DFT results

[DFT (LDA)] wurtzite CdO: mean atomic volume = 16 A^3/atom; vs measured: CdO (Fm-3m): volume 12.94 Å³/atom (diffraction)
[PET-OMAD-S (machine-learned potential)] In3GaP4 [I422]: mean atomic volume = 19 A^3/atom
[vdW-DF-cx] ZnSiN2 [P3m1], (0001) biaxial strain, ε = +1.5%: mean atomic volume = 11 A^3/atom
[MACE-MPA-0 (machine-learned potential)] MgFeO2 [Pmmm], (001) biaxial strain, ε = +1% (remark: doubtful): mean atomic volume = 11 A^3/atom
[revTPSS] PbTiO3 [Pm-3m], external pressure of 5 GPa: mean atomic volume = 12 A^3/atom; vs measured: PbTiO3 (P4mm) at ambient pressure: volume 12.62 Å³/atom (298 K, diffraction)
[CHGNet 0.3.0 (machine-learned potential)] HfTi2MoO8 [Cmmm]: mean atomic volume = 12 A^3/atom
[PET-OMat-S (machine-learned potential)] B2 MnAu: mean atomic volume = 17 A^3/atom
[PET-OMAD-S (machine-learned potential)] CaZrNP [R3m]: mean atomic volume = 16 A^3/atom
[PET-OMat-S (machine-learned potential)] Li2CuO2 [Immm]: mean atomic volume = 10 A^3/atom; vs measured: volume 9.62 Å³/atom (diffraction)
[revPBE] NaAgCl2 [P4/mmm]: mean atomic volume = 24 A^3/atom
[SevenNet-l3i5 (machine-learned potential)] Bi2TiCoO6 [Fm-3m]: mean atomic volume = 12 A^3/atom
[rev-vdW-DF2] GeTe [F-43m]: mean atomic volume = 38 A^3/atom; vs measured: GeTe (Fm-3m): volume 27.27 Å³/atom (diffraction)
[DFT-PBE] CdZnO2 [P3m1]: mean atomic volume = 15 A^3/atom
[DFT-PBEsol] Cu2InGaO4 [C2/m]: mean atomic volume = 12 A^3/atom
[DFT-r2SCAN] CuBi [Fm-3m]: mean atomic volume = 22 A^3/atom
[DFT-PBE] L10 NiPd [P4/mmm]: mean atomic volume = 13 A^3/atom
[PBE+D3(BJ)] BiNbC2 [P63mc], external pressure of 1 GPa: mean atomic volume = 18 A^3/atom
[PET-OMat-S (machine-learned potential)] SnSi3 [P-3m1], (10-10) biaxial strain, ε = -1%: mean atomic volume = 24 A^3/atom
[PET-MAD-S 1.6 (machine-learned potential)] Pb2ZrNbO6 [P4/mmm]: mean atomic volume = 14 A^3/atom
[DFT-r2SCAN] MgCa2TeO6 [Fm-3m]: mean atomic volume = 12 A^3/atom
[DFT (LDA)] WS2 [Pa-3]: mean atomic volume = 16 A^3/atom; vs measured: WS2 (R3m): volume 17.74 Å³/atom (diffraction)
[DFT-PBEsol] W2C [P-31m], -2.25% biaxial strain in the (0001) plane: mean atomic volume = 12 A^3/atom
[PBE+D3(BJ)] Sc2Bi2As3Cl3 [C2/m]: mean atomic volume = 26 A^3/atom
[DFT-PBEsol] CuAuO2 [R-3m]: mean atomic volume = 14 A^3/atom
[DFT-PBE] Ti6Mn6B [Fd-3m]: mean atomic volume = 13 A^3/atom
[DFT-r2SCAN] β-Sn3N4, uniaxial [0001] strain of +0.75%: mean atomic volume = 17 A^3/atom
[GFN1-xTB (tight binding)] SnBi2Te4 [Fmmm]: mean atomic volume = 30 A^3/atom
[PET-OMAD-S (machine-learned potential)] Pb2Bi [P63/mmc]: mean atomic volume = 30 A^3/atom
[RPBE] SiO2 [I41/amd], uniaxial [100] strain of -2.4%: mean atomic volume = 9 A^3/atom; vs measured: unstrained SiO2 (P3121): volume 12.58 Å³/atom (diffraction)
[PET-MAD-S 1.6 (machine-learned potential)] CuBaGaF6 [P312]: mean atomic volume = 16 A^3/atom
[DFT-r2SCAN] Ta5NbC3 [Cm], (100) biaxial strain, ε = -2%: mean atomic volume = 13 A^3/atom
[PBE+D3(BJ)] Hf2S3Se [P3m1]: mean atomic volume = 22 A^3/atom